DFT results

r2SCAN+U gives the calcium copper magnesium fluoride CaCuMgF6 [C2/c] a net magnetization of 0.11 μB/atom. r2SCAN+rVV10 predicts that Na3Bi2PuTe6 [C2/m] has a conduction-band density-of-states effective mass of 9.7 m_e, an electron effective density of states (Nc) at room temperature of 7.5e+20 cm⁻³, a splitting between the lowest CB and the next like-spin CB of 0.00 eV, an energy distance to the bottom of the conduction band of opposite spin of 0.81 eV, a hole mass of 9.3 m_e and a density of states effective mass of holes of 4.6 m_e. DFT-r2SCAN predicts that GeAs2O7 [P-1] has a hole mass 6° off the a-axis of 3.0 m_e, a hole eff. mass (9° from [111]) of 7.7 m_e and a hole eff. mass (10° from [01−1]) of 20 m_e. DFT-r2SCAN gives the Gd-Zn compound Gd2Zn17 [R-3m] an average volume per atom of 15.6 Å³/atom. Experiment gives it a volume of 16.19 Å³/atom (diffraction). DFT-r2SCAN predicts that the Y-Rh compound YRh2 [P63/mmc] has a reflectance at 450 nm of 58 %, a reflectance at 550 nm of 62 %, a reflectance at 633 nm of 62 % and a reflectance at 650 nm of 62 %. DFT-r2SCAN predicts that CrPa8S17 [C2/m] has an average volume per atom of 22.3 Å³/atom. r2SCAN + SOC gives GeAs2O4 [P21/c] a valence-band spin splitting of 0.00 meV, a spin-splitting coefficient α_VB of 0.00 eV Å, a spin-orbit-induced spin splitting in the conduction band of 0.00 meV and a conduction-band spin-splitting coefficient α of 0.00 eV Å. DFT-r2SCAN gives the Ca-Rh-Pd compound Ca3RhPd2 [Cmmm] a rhodium 4d occupation number per atom of 9.0, a band center ε_4d − E_F of occupied Rh states of -1.54 eV, a palladium 4d occupation number per atom of 9.7 and a band center ε_4d − E_F of occupied Pd states of -2.70 eV. DFT-r2SCAN gives Rb3TlTe2O8 [P-3m1] an in-plane (ab) electron effective mass of 0.56 m_e and a c-axis electron effective mass of 0.97 m_e. DFT-r2SCAN predicts that the Zn-Al compound ZnAl5 [Cm] has an electric field gradient V_zz at Zn of 0.83 ×10²¹ V/m², a Zn quadrupolar asymmetry parameter η_Q of 0.84, a Zn NQCC (absolute value) of 2.44 MHz and a highest nuclear quadrupole resonance frequency of zinc of 0.663 MHz. DFT-r2SCAN gives Ba4Ru3PoO12 [C2/m] an electron effective mass along [010] of 3.1 m_e and an electron effective mass along a direction 8° from [101] of 11 m_e. r2SCAN+rVV10 gives C10H9NO [P21] an average volume per atom of 9.2 Å³/atom. Experiment gives C10H9NO (P21) a volume of 10.08 Å³/atom (293 K, diffraction). DFT-r2SCAN gives the Ca-Au-Bi compound CaAu9Bi2 [P63/mmc] a NN Au–Au separation of 2.78 angstrom, a minimum calcium–gold bond distance d_min of 3.23 angstrom and a minimum gold–bismuth bond distance d_min of 3.27 angstrom. DFT-r2SCAN predicts that Bi3O3(PO4) [C2/m] has a bismuth 6s occupation number per atom of 1.8, a centre of gravity of the occupied Bi 6s states with respect to the top of the valence band of -8.27 eV, a bismuth 6p occupation number per atom of 1.3, a centre of gravity of the occupied Bi 6p states with respect to the top of the valence band of -3.76 eV, a phosphorus 3p occupation number per atom of 1.0 and a centre of gravity of the occupied P 3p states with respect to the top of the valence band of -5.32 eV. DFT-r2SCAN gives the rubidium lithium uranium sulfide RbLi3U4S12 [Im-3] a conduction-band density-of-states effective mass of 12 m_e, an electron effective density of states (Nc) at room temperature of 1e+21 cm⁻³, a splitting between the lowest CB and the next like-spin CB of 0.00 eV, a density of states effective mass of holes of 40 m_e, a VB effective density of states at room temperature of 6.3e+21 cm⁻³ and a splitting between the top valence band and the next same-spin band of 0.00 eV. DFT-r2SCAN predicts that the La-Ru-Al compound LaRuAl [Pnma] has a ⟨V_Bader⟩(La) of 21.3 Å³, a ⟨V_Bader⟩(Ru) of 28.4 Å³ and a ⟨V_Bader⟩(Al) of 12.0 Å³.